Benchmark for RbYbP4O12 (P21/c)

Volume. Calculations give 13.15 Å³/atom with DFT (r2SCAN). In the lab it is 13.08 Å³/atom (296 K, diffraction).